DFT results

Calculations on rock-salt AlN (-0.8% biaxial strain in the (111) plane) with PBE+D4 yield a volume of 8.1 Å³/atom. In the lab, unstrained AlN (P63mc) shows a volume of 10.43 Å³/atom (diffraction).
With GGA-PBEsol, we obtain for γ-CuBr in F-43m (+1.6% uniaxial strain along [110]) an energy relative to the unstrained cell of 0.597 meV/atom and a uniaxial stress, positive in tension of 0.590 GPa.
With PET-OMat-S (machine-learned potential), we obtain for Bi2Mg2Ba in P-3m1 (-1.2% uniaxial strain along [0001]) a lowest optical phonon at the zone centre (negative if imaginary) of 48.28 cm⁻¹.
Calculations on PbZrBa2O6 in P4/mmm with GGA-PBE yield a formation energy of -2.47 eV/atom.
Calculations on Al3NAsSb in P3m1 with GGA-PBEsol yield a volume of 20.0 Å³/atom.
Calculations on rock-salt ZrN in Fm-3m (-2.4% uniaxial strain along [001]) with GGA-PBE yield a density of 7.318 g/cm³, a mean distance to the nearest neighbour of 2.242 Å, a shortest distance from N to its first shell of neighbours of 2.242 Å, a longest distance from N to its first shell of neighbours of 2.308 Å and a mean transverse strain of 0.468 %. In the lab, unstrained ZrN (Fm-3m) shows a density of 7290 kg/m³ (theoretical pore-free density).
Calculations on ordered InSe0.5S0.5 in Cm with PBE+D3(BJ) yield a lattice constant a of 16.51 Å, a lattice constant b of 3.960 Å, a lattice constant c of 13.72 Å, a density of 5.095 g/cm³ and a mean distance to the nearest neighbour of 2.598 Å.
Calculations on rock-salt MgTe (+1% biaxial strain in the (001) plane) with GGA-PBEsol yield an energy relative to the unstrained cell of 1.693 meV/atom and a mean in-plane stress, positive in tension of 1.050 GPa.
With HSE06@PBE, we obtain for ZnTe (+0.75% biaxial strain in the (001) plane) a calculated band gap of 2.12 eV. Experiment gives unstrained ZnTe (cubic, F-43m) a band gap of 2.26 eV (300 K).
With GGA-PBEsol, we obtain for orthorhombic PtSi in Pnma a longest distance from Pt to its first shell of neighbours of 2.899 Å.
Calculations on Nb3Al3N8 in Pm with PET-OMat-S+D3(BJ) (machine-learned potential) yield a formation energy of -0.91 eV/atom.
With MEAM (force field), we obtain for Ni5Pd3 in I4/mmm (+1% biaxial strain in the (001) plane) a volume of 12.7 Å³/atom.
Calculations on Ga2SrSe4 in Cccm with GGA-PBEsol yield an electron effective mass of 0.34 m_e.
Calculations on ordered Si0.5Ge0.5 in P3m1 with r²SCAN+rVV10 yield a density of 3.939 g/cm³, a mean distance to the nearest neighbour of 2.383 Å, a lattice constant a of 3.916 Å, a lattice constant c of 9.589 Å and a mean distance from the Ge site to its first shell of neighbours of 2.414 Å.
Calculations on cubic BiLi3 (+2.4% biaxial strain in the (001) plane) with GGA-PBEsol yield a lowest optical phonon at the zone centre (negative if imaginary) of 150.4 cm⁻¹.
Calculations on Sr3HfSnO7 in I4mm with GGA-PBEsol yield a calculated smallest direct gap of 3.406 eV.
With TPSS, we obtain for Mn2SSe in C222 a magnetic moment of 0.00 μB/atom.
Calculations on BiNaF2Br2 in P4mm (-1% biaxial strain in the (001) plane) with GGA-PBE yield a calculated smallest direct gap of 1.411 eV.
Calculations on beta-MoTe2 (+4.5% biaxial strain in the (001) plane) with MS2 yield a density of states within about 0.4 eV of the Fermi level of 0.409 states/eV per atom.
With optB88-vdW, we obtain for TiMoS4 in Pm a density of states within about 0.2 eV of the Fermi level of 0.620 states/eV per atom.
With r²SCAN, we obtain for In3P2As in P3m1 (-0.5% biaxial strain in the (0001) plane) a lattice constant a of 4.201 Å, a lattice constant c of 10.38 Å, a density of 5.038 g/cm³, a mean distance to the nearest neighbour of 2.567 Å, a shortest distance from In to its first shell of neighbours of 2.555 Å and a longest distance from In to its first shell of neighbours of 2.637 Å.
Calculations on HfLi8O6 in R-3 (+1.2% biaxial strain in the (0001) plane) with r²SCAN yield a hole mass (harmonic mean over directions) of 1.291 m_e.
With GGA-PBEsol, we obtain for Pb2OF2 in Cmmm an electron effective mass of 0.20 m_e.
Calculations on CsLiTa2O6 in R3m with r²SCAN (remark: doubtful: it includes the strain energy of another functional's geometry) yield a formation energy of -2.69 eV/atom.
Calculations on CuAu-ordered Ga0.5Al0.5As in P-4m2 with rSCAN yield a hole mass (harmonic mean over directions) of 0.194 m_e.
Calculations on SnAuZnLi in F-43m (at 1.5 GPa) with r²SCAN+SOC yield a density of states within about 0.2 eV of the Fermi level of 0.213 states/eV per atom and a mean Fermi velocity of 10.55 10⁵ m/s.
Calculations on γ′-Fe4C in Pm-3m (+2.4% uniaxial strain along [110], other dimensions held) with GGA-PBE yield a magnetic moment of 1.65 μB/atom.
Calculations on Ga2InYN4 in R3m with GGA-PBEsol yield a volume of 11.4 Å³/atom.
Calculations on In2HgAs2Br2 in C2 (+3.38% shear strain between [001] and [010]) with GGA-PBE (remark: doubtful) yield a hole mass (harmonic mean over directions) of 1.133 m_e.
Calculations on CuPt-type In0.5Ga0.5As (-1.5% biaxial strain in the (0001) plane, other dimensions held) with GGA-PBEsol yield a lowest optical phonon at the zone centre (negative if imaginary) of 44.64 cm⁻¹.
With GGA-PBEsol, we obtain for NbTaO5 in Pmmm (remark: doubtful: the cells may differ in a second way, such as a distortion that only some of them made, so their differences needn't come from the stated change) an energy relative to the P2/m order of -0.186 meV/atom.
Calculations on SnAl2SrO6 in I-42m with AM05 yield a hole mass (harmonic mean over directions) of 1.174 m_e.